Formula & Space group & Case & Theory & Calculated direct gap E$_{g}$,dir [eV] & experiment \\
\hline
GaAlN$_{2}$ & P4/mmm, #123 & -2% uniaxial deformation along [001] & GW (G₀W₀@PBE) & 2.783 & - \\
rhombohedral KNbO$_{3}$ & R3m, #160 & - & DFT (PBE) & 3.365 & - \\
ZrTiS$_{4}$ & P2$_{1}$/m, #11 & - & DFT (PBE) & 0.625 & - \\
Al$_{5}$GaP$_{6}$ & P31m, #157 & ε$_{biax}$ = +1.6% in the (0001) plane, all other strains zero & hybrid DFT (HSE06) & 2.705 & - \\
CdZnSSe & Pmm2, #25 & - & PBE0@PBE & 2.506 & Cd0.5Zn0.5S0.5Se0.5 (wurtzite, P63mc): band gap = 2.45 eV (film, 300 K, optical transmission) \\
zinc-blende GaP & - & - & rSCAN & 2.255 & smallest direct gap = 2.78 eV (zincblende, 300 K, at zone centre) \\
LiBiO$_{3}$ & R$\bar{3}$, #148 & - & GW (G₀W₀@PBEsol) & 2.364 & LiBiO3 (Pccn): optical gap = 1.63 eV (diffuse reflectance) \\
BaAl$_{2}$ZrO$_{6}$ & P2$_{1}$/m, #11 & under 1.5 GPa pressure & HSE06@PBE & 4.429 & - \\
cubic HfO$_{2}$ & - & - & PBE0@PBE & 6.262 & HfO2 (monoclinic, P21/c): smallest direct gap = 5.61 eV (powder, 300 K, diffuse reflectance) \\
As1 Br1 Li2 Na2 & R3m, No. 160 & - & HSEsol & 0.595 & - \\
Bi$_{4}$SeTe$_{5}$ & - & two-dimensional crystal, uniaxial strain ε$_{yy}$ = +2.4%, y in-plane and ⊥ shortest lattice vector & HSE06@PBE & 1.632 & - \\
PbZrO$_{3}$ & Amm2, #38 & - & DFT (PBE) & 2.921 & - \\